Computed values

According to DFT-r2SCAN, orthorhombic Y2NiGe6(010) (space group Amm2, #38) (7.9 Å thick film) (remark: doubtful) has a density of states within about 0.2 eV of the Fermi level of 0.396 states/eV per atom.
At the DFT-PBEsol level, orthorhombic TaWMo4(100) (space group Cmmm, #65) (4.5 Å thick film) shows a work function of 4.52 eV.
At the PBEsol+DMFT level, the (010) surface of NiAsS (space group Pca21) (11.2 Å film) shows a largest lasting moment of a d shell in the paramagnet of 0.198 μB, a largest instantaneous moment of a d shell of 1.063 μB and a mass enhancement of the quasiparticles of 1.349.
At the PET-OMat-S (machine-learned potential) level, hexagonal Zr3IrGa5 (space group P-62m, #189) shows a formation energy of -0.65 eV per atom.
According to DD-r²SCANH, P substituting for N (site 1 of 4) in GaAl2N3 (space group C2/m) (1 in 18) has a theoretical widest gap near the Fermi level of 3.420 eV and a theoretical gap between filled and empty levels of 3.420 eV. In experiments on GaAl2N3 (alloy, P63mc), the band gap is 4.87 eV (film, optical transmittance and reflectance).
According to DFT-r2SCAN, YRuSn2 (space group Cmcm) has a volume of 21.7 Å³ per atom.
According to DFT-HSE06, a sheet of In8TeS2Se5 (remark: doubtful) has an electron affinity of 4.07 eV.
At the DFT-PBEsol level, a neutral Al vacancy in Zr2AuAl3 (space group R-3m) (48-atom cell) shows a density of states within about 0.4 eV of the Fermi level of 0.772 states/eV per atom.
According to DFT-r2SCAN, a neutral Sc antisite on the Al site (site 2 of 2) in trigonal Sc2InAl3N6 (space group P-3m1, #164) (48-atom simulation cell) has a theoretical widest gap near the Fermi level of 1.560 eV and a theoretical gap between filled and empty levels of 1.560 eV.
At the BEEF-vdW level, tetragonal Ba2SrIn (space group P4/mmm, #123) (remark: doubtful: it includes the strain energy of another functional's geometry) shows a formation energy of -0.23 eV per atom.
According to WC, orthorhombic HfTi2SiO8(100) (space group Imm2, #44) (9.6 Å thick film) has an ionization energy of 7.41 eV.
At the DFT-PBEsol level, a neutral interstitial F atom in cubic K2SiH6 (potassium hexahydridosilicate) (space group Fm-3m, #225) (36-atom cell, chemical potentials of the pure elements) shows a formation energy of -3.25 eV.
At the r²SCAN+rVV10 level, hexagonal TaNi3(0001) (space group P63/mmc, #194) (8.5 Å thick film) shows a work function of 5.05 eV.
According to DFT-PBEsol, triclinic Nb2NiS4 (space group P-1, #2) has a volume of 15.8 Å³ per atom.
According to DFT-HSE06, the (11-20) surface of HgZn3S3Te (space group P3m1) (8.0 Å film) has a theoretical band gap of 2.23 eV.
At the DFT-HSE06 level, Mo-site Al in a sheet of MoTe2 (molybdenum(IV) telluride) (substitution level 1/12) (remark: doubtful) shows a theoretical widest gap near the Fermi level of 0.831 eV and a theoretical gap between filled and empty levels of 0.831 eV.